Simulation summary

Formula; Space group; System; Method; Remark; Result; expt.
Zn3Hg2S4Se (010); Imm2, #44; 4.0 Å thick film; SCAN; -; IP 5.55 eV; -
Bi2Sb2S3Te3; C2/m, #12; -; MACE-MPA-0+D3(BJ) (machine-learned potential); -; ΔH_f -0.28 eV per atom; -
α-Zr; -; -; revPBE; -; atomic volume 23.8 Å^3/atom; volume 23.28 Å³/atom (diffraction)
ordered W0.5Mo0.5S2; Cm, #8; 2D slab, 2 monolayers; PBE+D3(BJ); -; energy of cleavage 0.56 J m⁻²; -
Cd2Zn3S3Se2; R3m; (11-20) surface, 7.9 Å film; LAK; -; electron affinity 3.58 eV; -
PtAsBr; P3m1, #156; 2D slab, 4 monolayers; PBE; doubtful: the smearing may have much effect on the result; electron affinity 5.24 eV; -
yttrium manganese tin germanide YMn6Sn2Ge4; P-6m2, #187; -; TPSS; -; atomic volume 15.1 Å^3/atom; -
GaAl2P3; -; (010) film, about 12 Å thick ({110} on the underlying cubic axes), with N for the outermost P; HSE06@PBE; -; IP 5.22 eV; -
anti-K2NiF4-type Ca4P2O (100); -; 6.8 Å thick film; r2SCAN+rVV10; -; E_surf 1.23 J m⁻²; -
MoSSe; P63mc; sheet, 1 layer; LDA; doubtful; IP 5.52 eV; -
CdGeI4; Pm, #6; 2D slab, 2 monolayers; HSE06@PBE; -; IP 6.26 eV; -
zirconium vanadium sulfide ZrVS4; P2/m, #10; -; PBE+D3(BJ); -; magnetic moment per atom 0.16 μ_B/atom; -
Sc3InN4; P2/c; -; PBEsol; -; calculated E_g 1.02 eV; -
InAgRb2Br3Cl3; Fmm2, #42; -; revPBE+D3(BJ); doubtful: the cell and its end members may not have kept one structure; energy of mixing ΔE_mix (reference states: Rb2AgInBr6 and Rb2AgInCl6, both in space group Fm-3m) 4.467 meV per atom; -
Y4C4I3Br; -; 2D slab; PBE; doubtful: it includes the strain energy of another functional's geometry; mixing energy relative to isostructural YCI and YCBr sheets 1.052 meV per atom; -
wurtzite BP (10-10); P6_3mc, #186; 8.3 Å thick film; HSEsol; -; electron affinity 4.19 eV; -
PdPt2Co3O6; C2/m; -; PBEsol; -; separation of the closest pair of atoms 1.881 Å; -
RhCo3 intermetallic; P-6m2, #187; Pd at the Rh position (PdRh), with 25% palladium; PBE; -; "density of states within about 0.4 eV of the Fermi energy 0.998 states/eV per atom; spin polarisation near the Fermi level -41.86 %; total spin magnetic moment of the cell 22.43 μ_B; highest spin moment of any atom 1.843 μ_B"; -
PbSnS2; Amm2; sheet, 3 layers; LDA; doubtful; calculated lowest direct band-gap energy E_dir 0.343 eV; -
rock-salt ScN; Fm-3m; -; r2SCAN+D3(BJ); -; calculated lowest direct band-gap energy E_dir 1.270 eV; smallest direct gap 2.1 eV (rock-salt)
KH2P; P21/m; -; MACE-MPA-0+D3(BJ) (machine-learned potential); -; "G_Hill 7.95 GPa; isotropic Young's modulus in the Voigt–Reuss–Hill (VRH) scheme 21.27 GPa; highest Gamma-point phonon wavenumber of the calculated cell 2233 cm⁻¹; ν (Hill average) 0.338; longitudinal wave speed c_L in a polycrystal 4.422 km/s; aggregate shear-wave velocity V_S 2.187 km/s"; -
Si5C3; P-43m, #215; In at the Si position (InSi) (next to 4 Si), 1/20 substitution; LAK; doubtful: the moment doesn't fit the electron count, so bands are partly filled on this k-mesh; "total spin magnetic moment of the cell 0.852 μ_B; highest spin moment of any atom 0.177 μ_B"; -
V2Nb2CN3 (010); Cm, #8; 7.6 Å thick film; revPBE; -; density of states within about 0.2 eV of the Fermi energy 0.447 states/eV per atom; -
hafnium tantalum telluride HfTaTe4; P2/m, #10; Bi at the Te position (BiTe) (next to 2 Hf and 1 Ta), 1/16 substitution; rev-vdW-DF2; -; ΔE_sub 1.28 eV; -